DFT results

Within DFT (r2SCAN), monoclinic CdCu2SSnTe3 (Cm) (at 0.5 GPa) is found to have a volume per atom of 27.5 Å^3/atom.
Within DFT (r2SCAN), monoclinic AuCsKP (P2_1/m) (at 2 GPa) is found to have a volume per atom of 29.4 Å^3/atom.
As measured, ScSe (Fm-3m) has a volume of 20.09 Å³/atom (diffraction). Within SOGGA, hexagonal scandium monoselenide (ScSe) (P-6m2) is found to have a volume per atom of 19.7 Å^3/atom.
triclinic AlCu2SSe3Tl (P1) was studied in HSEsol, where its volume per atom equals 22.1 Å^3/atom.
Within DFT (LDA), orthorhombic ordered PbS0.75Te0.25 (Cmmm) is found to have a volume per atom of 26.3 Å^3/atom.
Within N12, monoclinic GaInO8V2 (C2/m) is found to have a volume per atom of 12.5 Å^3/atom.
Within hybrid DFT (HSE06), hexagonal Ga2MnSn6 (P-62m) (remark: not the ground state) is found to have a volume per atom of 24.2 Å^3/atom.
Within DFT (r2SCAN), trigonal C5Ta2Ti2W (P3m1) is found to have a volume per atom of 11.0 Å^3/atom.